DFT results

According to revM06, cubic cadmium(II) selenide (space group F4̄3m, no. 216) has a V/N of 29 A^3/atom. Experimentally, CdSe (P63mc) has a volume of 28.05 Å³/atom (diffraction).
According to r2SCAN meta-GGA, Fr2AsOCl4F (space group I4mm) has a V/N of 30 A^3/atom.
At the r²SCAN+SOC level, ordered Ir₃Si₀.₅Ge₀.₅ (space group I4̄2m, no. 121) (+1.5% uniaxial deformation along [001]) shows a V/N of 14 A^3/atom.
At the PET-MAD-S 1.6 (machine-learned potential) level, MgAu2ZnSn (space group P3m1) shows a V/N of 20 A^3/atom.
At the r2SCAN meta-GGA level, Ti₂InC MAX phase ((101̄0) plane strained biaxially by +2.4%) shows a V/N of 16 A^3/atom.
According to r²SCAN+D3(BJ), ordered MgSe₀.₅Te₀.₅ (space group P3m1, no. 156) has a V/N of 29 A^3/atom.
According to MACE-MPA-0 (machine-learned potential), SrGaAlS₄ (space group P4/nbm, no. 125) has a V/N of 24 A^3/atom.
At the r2SCAN meta-GGA level, Cs₅CuSbAs (space group R3m, no. 160) shows a V/N of 42 A^3/atom.
According to PBEsol+D3(BJ), ordered Ga₀.₇₅Al₀.₂₅P₀.₂₅As₀.₇₅ (space group Amm2, no. 38) ((001) plane strained biaxially by +0.75%) has a V/N of 22 A^3/atom.
At the r2SCAN meta-GGA level, Hf₄AgN₂S (space group P6̄m2, no. 187) shows a V/N of 15 A^3/atom.
According to r2SCAN meta-GGA, MgTaRu₂ (space group Fm3̄m, no. 225) has a V/N of 15 A^3/atom.
According to GGA-PBEsol, ordered MnGe₀.₅Si₀.₅As₂ (space group I4̄, no. 82) (remark: not the ground state) has a V/N of 22 A^3/atom.